DFT results

Calculations on La3NbO7 [Cmcm] with HSE06@PBE yield a calculated E_g (direct) of 4.868 eV.

With GGA-PBEsol, we obtain for NaLiSe2 [P63/mmc] a calculated E_g (direct) of 0.479 eV.

Calculations on MoW3S8 [Imm2] with PBE+D3(BJ) yield a calculated E_g (direct) of 1.518 eV. Experiment gives Mo0.25W0.75S2 (alloy, P63/mmc) an optical gap of 1.9 eV (1 layer, reflectance contrast at room temperature).

With r2SCAN+D3(BJ), we obtain for beta-Ge3N4 [P63/m] (+2% biaxial strain in the (0001) plane) a calculated E_g (direct) of 1.733 eV.